PBEsol run on indium gallium aluminum antimonide In2Ga3AlSb6 [P3m1, trigonal] (remark: without LO-TO splitting) finished: highest-frequency Γ mode without LO–TO splitting = 314 cm^-1
r²SCAN run on hafnium tantalum carbide HfTa3C4 [Pm-3m, cubic], at 7.5 GPa (remark: without LO-TO splitting) finished: highest-frequency Γ mode without LO–TO splitting = 676 cm^-1
PBE run on silver indium gallium oxide Ag2InGaO4 [P-6m2, hexagonal] (remark: without LO-TO splitting) finished: highest-frequency Γ mode without LO–TO splitting = 625 cm^-1
SevenNet-l3i5 (machine-learned potential) run on Mg4AsBr5 [P-62m, hexagonal] (remark: without LO-TO splitting) finished: highest-frequency Γ mode without LO–TO splitting = 302 cm^-1
Stillinger-Weber (force field) run on mercury zinc selenide HgZn3Se4 [Cm, monoclinic] (remark: without LO-TO splitting) finished: highest-frequency Γ mode without LO–TO splitting = 327 cm^-1
PET-OMat-S (machine-learned potential) run on cesium lithium gallium chloride Cs2LiGaCl6 [P4/mmm, tetragonal] (remark: without LO-TO splitting) finished: highest-frequency Γ mode without LO–TO splitting = 372 cm^-1
r²SCAN run on hcp Zn, -1% uniaxial strain along [0001] (remark: without LO-TO splitting) finished: highest-frequency Γ mode without LO–TO splitting = 154 cm^-1 [expt.: unstrained Zn (hcp, P63/mmc): highest zone-centre phonon = 4.57 THz (80 K, Γ3+ mode)]
PBEsol run on LuNi2Si2 [I4/mmm], -2% biaxial strain in the (001) plane (remark: without LO-TO splitting) finished: highest-frequency Γ mode without LO–TO splitting = 440 cm^-1
r2SCAN+D4 run on wurtzite AlSb [P63mc] (remark: without LO-TO splitting) finished: highest-frequency Γ mode without LO–TO splitting = 329 cm^-1 [expt.: AlSb (F-43m): highest zone-centre phonon = 319 cm⁻¹ (infrared reststrahlen reflectivity)]
PBEsol run on indium telluride InTe, atomically thin sheet (remark: without LO-TO splitting) finished: highest-frequency Γ mode without LO–TO splitting = 206 cm^-1
PBEsol run on intermetallic AuTa [P4/mmm, tetragonal] (remark: without LO-TO splitting) finished: highest-frequency Γ mode without LO–TO splitting = 151 cm^-1
PBE run on α-quartz SiO2, -3.6% uniaxial strain along [0001] (remark: without LO-TO splitting) finished: highest-frequency Γ mode without LO–TO splitting = 1128 cm^-1 [expt.: unstrained SiO2 (P3221): highest zone-centre phonon = 1157 cm⁻¹ (1.5 K, infrared reflectivity fit)]
LDA+U run on lead tin titanium oxide Pb2SnTiO6 [Fm-3m, cubic] (remark: without LO-TO splitting) finished: highest-frequency Γ mode without LO–TO splitting = 824 cm^-1
MACE-MPA-0 (machine-learned potential) run on intermetallic Ru2Ni3Zn [P4/mmm, tetragonal] (remark: without LO-TO splitting) finished: highest-frequency Γ mode without LO–TO splitting = 225 cm^-1
PBEsol run on intermetallic RuAl2 [I4/mmm, tetragonal] (remark: without LO-TO splitting) finished: highest-frequency Γ mode without LO–TO splitting = 450 cm^-1
MACE-MPA-0 (machine-learned potential) run on NaHF2 [R-3m, rhombohedral], -3.6% uniaxial strain along [0001], other dimensions held (remark: without LO-TO splitting) finished: highest-frequency Γ mode without LO–TO splitting = 1657 cm^-1 [expt.: unstrained NaHF2 (R-3m): highest zone-centre phonon = 1500 cm⁻¹ (A2u, HF2 asymmetric stretch, broad band, vibrational and neutron spectroscopy)]
MACE-MPA-0 (machine-learned potential) run on gallium indium nitride Ga3InN4 [I4/mmm, tetragonal], on the lattice of Sc3InN4 (remark: without LO-TO splitting) finished: highest-frequency Γ mode without LO–TO splitting = 473 cm^-1
optB88-vdW run on WSSe [P-3m1, trigonal], -1.5% uniaxial strain along [11-20] (remark: without LO-TO splitting) finished: highest-frequency Γ mode without LO–TO splitting = 415 cm^-1 [expt.: WSSe (Janus 2H-type monolayer, P3m1): highest zone-centre phonon = 420 cm⁻¹ (monolayer, 298 K, Raman)]
r²SCAN run on MoIrSi [F-43m] (remark: without LO-TO splitting) finished: highest-frequency Γ mode without LO–TO splitting = 291 cm^-1
r²SCAN run on intermetallic MnFe2 [P-3m1, trigonal], -1.5% biaxial strain in the (0001) plane (remark: without LO-TO splitting) finished: highest-frequency Γ mode without LO–TO splitting = 296 cm^-1
PBE run on PNbS4 [I-4, tetragonal], -2% biaxial strain in the (001) plane (remark: without LO-TO splitting) finished: highest-frequency Γ mode without LO–TO splitting = 414 cm^-1
PBE run on tantalum telluride TaTe2, atomically thin sheet (remark: without LO-TO splitting) finished: highest-frequency Γ mode without LO–TO splitting = 203 cm^-1
PET-OMat-S (machine-learned potential) run on HgZnTe2 [P3m1], +1% uniaxial strain along [0001] (remark: without LO-TO splitting) finished: highest-frequency Γ mode without LO–TO splitting = 160 cm^-1
SevenNet-l3i5 (machine-learned potential) run on Sn2GeSi5 [P3m1, trigonal] (remark: without LO-TO splitting) finished: highest-frequency Γ mode without LO–TO splitting = 401 cm^-1
PET-MAD-S 1.6 (machine-learned potential) run on InAl2BAs4 [P3m1, trigonal] (remark: without LO-TO splitting) finished: highest-frequency Γ mode without LO–TO splitting = 611 cm^-1
PET-OMat-S (machine-learned potential) run on hafnium zirconium nitride Hf3ZrN4 [C2/m, monoclinic] (remark: without LO-TO splitting) finished: highest-frequency Γ mode without LO–TO splitting = 504 cm^-1
PET-OMat-S (machine-learned potential) run on L12 Ni3Pt [Pm-3m] (remark: without LO-TO splitting) finished: highest-frequency Γ mode without LO–TO splitting = 255 cm^-1
PBE run on TiSiC2 [P6_3mc, hexagonal], -1.5% uniaxial strain along [1-100] (remark: without LO-TO splitting) finished: highest-frequency Γ mode without LO–TO splitting = 784 cm^-1
optB88-vdW run on manganese cobalt aluminum silicide MnCoAlSi [F-43m, cubic] (remark: without LO-TO splitting) finished: highest-frequency Γ mode without LO–TO splitting = 359 cm^-1
LDA run on SiGe [P-6m2, hexagonal], -1.5% biaxial strain in the (10-10) plane (remark: without LO-TO splitting) finished: highest-frequency Γ mode without LO–TO splitting = 485 cm^-1 [expt.: Si0.5Ge0.5 (diamond-type random alloy, Fd-3m): highest zone-centre phonon = 490 cm⁻¹ (film, 300 K, Raman scattering)]
PET-MAD-S 1.6 (machine-learned potential) run on intermetallic TiMoAl4 [Amm2, orthorhombic] (remark: without LO-TO splitting) finished: highest-frequency Γ mode without LO–TO splitting = 369 cm^-1
PET-OMat-S (machine-learned potential) run on ZrNb4CrN6 [P3m1] (remark: without LO-TO splitting) finished: highest-frequency Γ mode without LO–TO splitting = 560 cm^-1